We ran PET-OMat-S (machine-learned potential) on ZrHfO4 (Pc, No. 7) (+2% biaxial strain in the (010) plane) and found that its volume is 11.7 Å³ per atom.

We ran DFT (PBEsol) on TiWO4 (Cmmm, No. 65) (-0.75% biaxial strain in the (001) plane) and found that its lattice constant a is 6.578 Å, its lattice constant b is 6.806 Å, its lattice constant c is 2.857 Å, its density is 7.678 g/cm³, its mean distance to the nearest neighbour is 1.962 Å and its shortest distance from Ti to its first shell of neighbours is 1.958 Å.

We ran PET-MAD-S 1.6 (machine-learned potential) on Mg2SrP2 (P-3m1, No. 164) and found that its volume is 23.2 Å³ per atom.

When Cd2SeTe (P3m1, No. 156) (+3% biaxial strain in the (0001) plane, other dimensions held) is calculated with DFT (PBEsol), the energy relative to the unstrained cell is 16.21 meV/atom and the mean in-plane stress, positive in tension is 2.756 GPa.

When MoSSe (P63mc) is calculated with PBE+D3(BJ), the volume is 18.4 Å³ per atom.

When a sheet of In2Zn2O5 (on the lattice of Cd2In2O5) is calculated with DFT (PBEsol), the theoretical band gap is 1.17 eV.

When Pb2AsI (Amm2, No. 38) is calculated with DFT-LDA (remark: without LO-TO splitting), the top optical phonon is 189 cm⁻¹.

We ran HSEsol on MnHgTe2 (P-3m1, No. 164) and found that its theoretical band gap is 0.00 eV.

We ran DFT-LDA on orthorhombic perovskite PbCsBr3 (remark: doubtful: it includes the strain energy of another functional's geometry) and found that its energy of formation is -1.52 eV per atom.

When a sheet of WS2 is calculated with DFT (PBE), the lowest optical phonon at the zone centre (negative if imaginary) is 289.4 cm⁻¹.

When InSc2N3 (C2/m, No. 12) is calculated with DFT-LDA (remark: doubtful: it includes the strain energy of another functional's geometry), the energy of formation is -1.52 eV per atom.

When CuCo (P-6m2, No. 187) is calculated with DFT (r2SCAN), the net moment is 0.88 μB per atom.

We ran DFT (r2SCAN) on SiGe (P3m1, No. 156) (-1% biaxial strain in the (10-10) plane) and found that its mean electron mass is 0.28 electron masses.

When Sn2NiAu (P-6m2, No. 187) (-3.6% biaxial strain in the (0001) plane) is calculated with MACE-MPA-0 (machine-learned potential), the energy relative to the unstrained cell is 19.38 meV/atom and the mean in-plane stress, positive in tension is -3.871 GPa.

We ran optB86b-vdW on ScCsRb2F6 (I4/m, No. 87) (remark: doubtful: it includes the strain energy of another functional's geometry) and found that its energy of formation is -3.42 eV per atom.

We ran MACE-MPA-0 (machine-learned potential) on GaInSc2S6 (R3, No. 146) and found that its lowest optical phonon at the zone centre (negative if imaginary) is 74.72 cm⁻¹.

When α-AlNaO2 (R-3m, No. 166) (+2.4% biaxial strain in the (0001) plane, other dimensions held) is calculated with GLLB-SC, the theoretical band gap is 7.84 eV.

When Sn2ZnMgO6 (R3, No. 146) (on the lattice of CdZnSn2O6) is calculated with DFT (PBE), the mean electron mass is 0.21 electron masses.

When CdAg2Li (Fm-3m, No. 225) is calculated with MACE-MPA-0 (machine-learned potential), the shear modulus (Hill average) is 10.62 GPa, the Young's modulus (Hill average) is 29.75 GPa, the elastic constant C11 is 50.74 GPa, the elastic constant C12 is 49.55 GPa, the elastic constant C44 is 32.59 GPa and the Poisson's ratio (Hill average) is 0.401.

When GeSi2 (Imma) (at 3 GPa) is calculated with DFT (PBEsol), the lowest optical phonon at the zone centre (negative if imaginary) is 92.78 cm⁻¹.

We ran DFT (r2SCAN) on Pb3C2Ge (Cm, No. 8) and found that its energy of formation is 1.13 eV per atom.

When a sheet of SnHfSe2Te2 (+3% biaxial strain in its plane) is calculated with DFT (PBE), the mean distance to the nearest neighbour is 2.753 Å, the height between the outermost atoms is 3.371 Å, the shortest distance from Sn to its first shell of neighbours is 2.797 Å and the longest distance from Sn to its first shell of neighbours is 3.327 Å.

We ran PET-OMAD-S (machine-learned potential) on Al4PAs3 (R3m, No. 160) and found that its shear modulus (Hill average) is 37.40 GPa, its Young's modulus (Hill average) is 95.43 GPa, its elastic constant C11 is 128.5 GPa, its elastic constant C12 is 46.31 GPa, its elastic constant C13 is 37.94 GPa and its elastic constant C33 is 137.2 GPa.

We ran DFT-LDA on half-Heusler SnPtHf and found that its volume is 20.5 Å³ per atom. Experimentally, it has a volume of 20.94 Å³/atom (diffraction).

We ran MACE-MPA-0 (machine-learned potential) on Ni2Li2CS (P4mm, No. 99) (remark: without LO-TO splitting) and found that its top optical phonon is 551 cm⁻¹.

We ran DFT (PBEsol) on NaLi2F3 (I4/mmm) (+2% uniaxial strain along [001]) and found that its mean electron mass is 0.71 electron masses.

We ran DFT (PBEsol) on a sheet of VMoSe4 (on the lattice of WMoSe4) and found that its net moment is 0.00 μB per atom.

When Co3PtSi4 (R3) (+2.4% shear strain between [0001] and [1-100]) is calculated with DFT (PBEsol), the density of states within about 0.2 eV of the Fermi level is 0.432 states/eV per atom, the energy relative to the unstrained cell is 1.731 meV/atom and the shear stress is 1.984 GPa.

We ran MACE-MPA-0 (machine-learned potential) on NiSi2 (Fm-3m) (+0.75% biaxial strain in the (001) plane) and found that its energy relative to the unstrained cell is 0.868 meV/atom and its mean in-plane stress, positive in tension is 1.371 GPa.

When ScInGaN3 (Cm) (-1.6% biaxial strain in the (100) plane) is calculated with DFT (PBEsol), the lattice constant a is 12.39 Å, the lattice constant b is 3.338 Å, the lattice constant c is 7.943 Å, the density is 5.631 g/cm³, the mean distance to the nearest neighbour is 2.016 Å and the shortest distance from Ga to its first shell of neighbours is 1.926 Å.

We ran GFN1-xTB (tight binding) on zinc-blende GaN (F-43m) (+2.4% uniaxial strain along [001]) and found that its volume is 13.0 Å³ per atom. In experiments on unstrained GaN (P63mc), the volume is 11.52 Å³/atom (diffraction).

We ran DFT (r2SCAN) on GaCaGeH (P3m1, No. 156) and found that its hole mass (harmonic mean over directions) is 0.256 m_e.